Calculations on Ni2(O3)(SO4) in Pmn2_1 with r2SCAN+U yield a volume of 10.3 Å³/atom.

With r²SCAN, we obtain for HfTa3B4 in Pmm2 a volume of 11.6 Å³/atom.

With r²SCAN, we obtain for LaCu2Zn2 in I4/mmm a volume of 18.1 Å³/atom.

With r²SCAN, we obtain for Ba12SrAg5 in Immm a volume of 48.8 Å³/atom.

With r²SCAN, we obtain for Sc3RuGa2 in P4/mmm a volume of 17.9 Å³/atom.

With r²SCAN, we obtain for Pd2Zn in Pnma a volume of 14.3 Å³/atom.

With r²SCAN, we obtain for CaIr2As2 in P3_221 a volume of 19.9 Å³/atom.

Calculations on C4H18B10N2 in C2/c with r2SCAN+rVV10 yield a volume of 8.5 Å³/atom. In experiments on it, the volume is 8.90 Å³/atom (95 K, diffraction).

With r²SCAN, we obtain for CoPdSb2 in P-3m1 a volume of 18.5 Å³/atom.

Calculations on SrZrPd2Sb2 in P-3m1 with r²SCAN yield a volume of 23.7 Å³/atom.

With r2SCAN+U, we obtain for CrV2O6 in C2 a volume of 12.9 Å³/atom.

With r²SCAN, we obtain for ordered Hf0.75Ti0.25Ir3 in P4/mmm a volume of 15.1 Å³/atom.

With r²SCAN, we obtain for Fr2KBiF6 in Fm-3m a volume of 22.5 Å³/atom.

With r²SCAN, we obtain for Ca2In in P63/mmc a volume of 31.7 Å³/atom. When Ca2In (Pnma) is measured, the volume is 32.53 Å³/atom (diffraction).

With r²SCAN, we obtain for Ho11In6Si4 in I4/mmm a volume of 24.8 Å³/atom.

With r2SCAN+rVV10, we obtain for Cs4La3SmSe8 in R-3m a volume of 35.1 Å³/atom.